{"formula": "Li3Sc3Ag3Al2Ga", "sg": "Imm2", "case": "+1% biaxial strain in the (001) plane, other dimensions held", "xc": "PBEsol", "lowest optical phonon at the zone centre (negative if imaginary) [cm⁻¹]": 68.37}
{"formula": "GaAl2N3", "sg": "Cmc21", "xc": "PET-OMAD-S (machine-learned potential)", "mean lattice thermal conductivity at 300 K [W/(m K)]": 95.60, "mean lattice thermal conductivity at 300 K with a single isotope of each element [W/(m K)]": 99.19}
{"formula": "ordered ZnSe₀.₆S₀.₂Te₀.₂", "sg": "Cm", "case": "biaxial ε_∥ = -1%, (001) plane", "xc": "CHGNet 0.3.0 (machine-learned potential)", "volume [Å³ per atom]": 23.9}
{"formula": "gupeiite (Fe₃Si)", "observed": "volume = 11.24 Å³/atom (diffraction)", "xc": "LDA", "volume [Å³ per atom]": 10.2}